First-principles data

Crystal	Space group	expt.	Method	Average volume per atom [Å³ per atom]
FePO4	P2	FePO4 (P3121): volume 13.66 Å³/atom (293 K, diffraction)	r2SCAN meta-GGA	24.7
NaN3	P3121	-	PBE0	13.9
H$_{4}$P$_{3}$O$_{2}$Br$_{7}$	P1, triclinic	-	r²SCAN+rVV10	23.7
NaGe$_{3}$P$_{3}$	Pmc2$_{1}$, orthorhombic	volume 22.51 Å³/atom (93 K, diffraction)	DFT (PBE)	23.5
La$_{2}$Lu$_{3}$Pb$_{3}$	P6$_{3}$/mcm, hexagonal	-	r2SCAN meta-GGA	30.8
Ni$_{2}$TeO$_{6}$	P312, trigonal	-	r2SCAN meta-GGA	10.2
Mn$_{2}$FeOF$_{5}$	P$\bar{4}$2$_{1}$m, tetragonal	-	r²SCAN+U	12.3
scheelite-type lead molybdenum oxide	-	volume 14.88 Å³/atom (diffraction)	r²SCAN+U	15.0
ZrTaOsIr	Cmcm, orthorhombic	-	DFT (PBE)	17.5
CsAuHg	P6$_{3}$/mmc, hexagonal	-	r2SCAN meta-GGA	35.7
HoAlS$_{3}$	R32, rhombohedral	-	r²SCAN+rVV10	20.8
Lu$_{2}$HfO$_{4}$S	Amm2, orthorhombic	-	r2SCAN meta-GGA	13.8